First-principles data

rhombohedral Sc3HfN4 (space group R-3m); r2SCAN; theoretical energy gap 0.0 eV
triclinic Cu3Ga2Al9O18 (space group P-1); an optimally tuned hybrid with spin-orbit coupling; theoretical energy gap 4.4 eV
Tl2PbTiO4 (space group Pmn21); HSE06; theoretical energy gap 2.6 eV
triclinic Fe8VO3(PO4)(P2O7)3 (space group P1); r²SCAN+U; theoretical energy gap 1.6 eV
monoclinic TlAg15Mg8Ge8Se32 (space group P2); HSEsol; theoretical energy gap 1.3 eV
monoclinic Cs5RbPtTe2 (space group Pm); HSE06; theoretical energy gap 2.8 eV
In16Sn15TeO56 (space group R-3m); r2SCAN; theoretical energy gap 0.0 eV
Ag4Ru6O19 (space group I23); r2SCAN; theoretical energy gap 0.0 eV
Sc2SiSe (space group Cmcm); HSE06; theoretical energy gap 0.0 eV
triclinic CuZn14Ga3Al6TaV7N32 (space group P1); HSE06; theoretical energy gap 2.1 eV
monoclinic Cs2Mg2PtTiSb2O12 (space group P2); HSE06; theoretical energy gap 3.6 eV
tetragonal cesium niobate (space group P4mm); HSE06; theoretical energy gap 3.1 eV
tetragonal LaScGeTe (space group P42/mmc); r2SCAN; theoretical energy gap 0.0 eV
Zr3N4 (space group Fd-3m); DD-r²SCANH with spin-orbit coupling; theoretical energy gap 1.7 eV; vs measured: Zr3N4 (phase not stated): band gap = 2.2 eV (approximate value)
Bi8Ge6O23(O2) (space group P1); HSEsol; theoretical energy gap 4.6 eV
trigonal Ti3Sn2C2 (space group P-3m1); r2SCAN; theoretical energy gap 0.0 eV
orthorhombic Li4AgI5 (space group Pna21); HSE06; theoretical energy gap 4.6 eV
Sc6NbTe7I7 (space group R32); r²SCAN+D4; theoretical energy gap 0.4 eV
cubic Ba2Ti2Si3O12 (space group P213); HSE06; theoretical energy gap 4.8 eV
monoclinic ordered Ba0.5Ca0.5YF5 (space group Cc); HSE06; theoretical energy gap 9.2 eV
cubic Ca3CdSe4 (space group Pm-3m); DD-r²SCANH with spin-orbit coupling; theoretical energy gap 0.8 eV
tetragonal Nb3Ni11TlSb2 (space group P4/mmm); r2SCAN; theoretical energy gap 0.0 eV
monoclinic NaLi2Sr8Cu2Si4Cl5 (space group P2/m); r²SCAN+rVV10; theoretical energy gap 0.1 eV
Ag2CdSiO4 (space group Pmn21); HSE06; theoretical energy gap 1.9 eV
monoclinic zinc azide (space group P21/c); HSE06; theoretical energy gap 4.9 eV
orthorhombic RhZnP (space group Pnma); r2SCAN; theoretical energy gap 0.0 eV
tetragonal Ir8ZnGa5As (space group P4mm); r2SCAN; theoretical energy gap 0.0 eV
SbSiTe3 (space group R-3); HSE06 with spin-orbit coupling; theoretical energy gap 0.7 eV; vs measured: band gap = 0.6 eV (powder, optical absorption edge)
tetragonal HfTaMoTl (space group I4/mmm); PBEsol; theoretical energy gap 0.0 eV
RaZn3Se4 (space group P3121); HSE06; theoretical energy gap 2.2 eV
cubic ordered Mg0.75Hg0.25Te (space group P-43m); r²SCAN+rVV10; theoretical energy gap 1.6 eV
tetragonal Cu2Ta2W2O11Te2 (space group I4/mmm); r2SCAN; theoretical energy gap 0.0 eV